Benchmark for Pu(SO4)(TeO3) (P21/c)

Volume: calculated: r2SCAN+rVV10 13 Å³/atom | expt.: 13.15 Å³/atom (100 K, diffraction)